{"formula": "BaSrGe", "sg": "F-43m, cubic", "case": "lattice fixed to that of BaSrSi", "xc": "TASK", "calculated band gap [eV]": 0.81}
{"formula": "ZnAl2Se4", "sg": "P-42m, tetragonal", "case": "[110] axis strained uniaxially by +0.75%", "xc": "PBEsol+U", "calculated band gap [eV]": 2.03, "expt.": "unstrained ZnAl2Se4 (I-4): band gap 3.68 eV (single crystal, 10 K, direct, from A exciton series limit, E||c, excitonic reflection spectra)"}
{"formula": "ZrCo2Sb2", "sg": "I4/mmm, tetragonal", "xc": "HSE12", "remark": "doubtful: it relaxed to a cell whose proportions differ from the given one's by over 8%", "calculated band gap [eV]": 0.00}
{"formula": "2H-SiC", "sg": "P63mc, hexagonal", "case": "(11-20) in-plane biaxial strain of +2.4%", "xc": "HSE06 hybrid DFT", "calculated band gap [eV]": 3.14, "expt.": "unstrained SiC (2H, P63mc): band gap 3.2 eV"}
{"formula": "Ag2GaBSe4", "sg": "I-4, tetragonal", "xc": "DD-r²SCANH", "calculated band gap [eV]": 2.10}
{"formula": "Ru2Pt3", "sg": "R-3m, rhombohedral", "case": "ε_biax = +2.4% in the (0001) plane, all other strains zero", "xc": "DFT-LDA", "calculated band gap [eV]": 0.00}
{"formula": "Zn5Se3STe", "sg": "Cm, monoclinic", "case": "(001) in-plane biaxial strain of +2%", "xc": "DFT-LDA", "calculated band gap [eV]": 0.79}
{"formula": "ScAgCr2O8", "sg": "I-4m2", "xc": "M06", "calculated band gap [eV]": 2.89}
{"formula": "Ti2Sn", "sg": "P63/mmc", "xc": "DFT-LDA", "calculated band gap [eV]": 0.00}
{"formula": "Co2HfSi2", "sg": "I4/mmm, tetragonal", "case": "+1.2% shear, axes [100] and [001]", "xc": "HSE06 hybrid DFT", "calculated band gap [eV]": 0.00}
{"formula": "MgHg4SeTe4", "sg": "Imm2, orthorhombic", "case": "external pressure of 1 GPa", "xc": "HSE06 hybrid DFT", "calculated band gap [eV]": 0.39}
{"formula": "Au", "sg": "Fm-3m, cubic", "case": "uniaxial strain ∥ [001]: +3%, transverse dimensions constant", "xc": "r²SCAN+SOC", "calculated band gap [eV]": 0.00, "expt.": "unstrained Au (Fm-3m): band gap 0 eV (a metal, no gap)"}
{"formula": "FePt2Ni", "sg": "C2/m", "xc": "HISS", "remark": "doubtful: it relaxed to a cell whose proportions differ from the given one's by over 8%", "calculated band gap [eV]": 0.00}
{"formula": "Ag3Ga3S3Te2Se", "sg": "P31m, trigonal", "xc": "HSE06+D3(BJ)", "calculated band gap [eV]": 0.00}
{"formula": "LaLuO3", "sg": "P-6m2", "xc": "TASK", "calculated band gap [eV]": 3.40, "expt.": "LaLuO3 (Pnma): optical gap 5.6 eV (at an unstated temperature, on a single crystal)"}
{"formula": "beta-NbNO", "case": "ε_biax = +1.5% in the (010) plane, all other strains zero", "xc": "DSH", "calculated band gap [eV]": 3.02, "expt.": "NbNO (P21/c): band gap 2.1 eV (film)"}